Calculated properties

1. trigonal Au2 Li1 in P-3m1, no. 164: GGA-PBE (remark: without LO-TO splitting) highest zone-center phonon frequency 400 cm⁻¹
2. trigonal Hf1 Se4 Sn1 in P-3m1, no. 164, on the lattice of HfSnS4: optB88-vdW (remark: doubtful: so small a gap may close between the k-points) theoretical band gap 0.06 eV
3. NbTi2MoS8 in P-6m2, +1.6% uniaxial strain along [11-20]: optB88-vdW density of states within about 0.4 eV of the Fermi level 0.387 states/eV per atom
4. tetragonal Co2 Mn1 Ni2 Pt3 in P4mm, no. 99: GGA-PBEsol density of states within about 0.2 eV of the Fermi level 1.409 states/eV per atom, spin polarisation near the Fermi level -17.89 %
5. In2O3 in Pbca, +2.25% shear strain between [100] and [001]: GGA-PBEsol (remark: without LO-TO splitting) highest zone-center phonon frequency 595 cm⁻¹ [measured: unstrained In2O3 (cubic bixbyite, Ia-3): highest zone-centre phonon = 636.2 cm⁻¹ (single crystal, 10 K, Raman spectroscopy)]
6. orthorhombic Ag2 In1 in Amm2, no. 38: PET-OMat-S (machine-learned potential) volume 19.8 Å³ per atom
7. rhombohedral Fe1 Sb1 Se3 in R3, no. 146, +1.6% uniaxial strain along [11-20]: GGA-PBEsol largest spin moment on one atom 2.685 μB, energy relative to the unstrained cell 0.806 meV/atom, uniaxial stress, positive in tension 0.768 GPa
8. monoclinic Cu1 Ga1 Mg4 O6 in P2/m, no. 10: GGA-PBEsol volume 9.6 Å³ per atom
9. rhombohedral In1 Sb3 Te6 in R3m, no. 160: LDA (remark: doubtful) density of states within about 0.2 eV of the Fermi level 0.084 states/eV per atom
10. tetragonal Cl1 H1 in I4mm, no. 107, at 2 GPa: GW (G0W0 from LDA) theoretical smallest direct gap 8.297 eV
11. fcc Ir in Fm-3m: GGA-PBEsol volume 14.1 Å³ per atom [measured: volume = 14.15 Å³/atom (diffraction)]
12. Cl3 Ga1, 2D sheet, on the lattice of ScCl3: GGA-PBEsol electron affinity 4.51 eV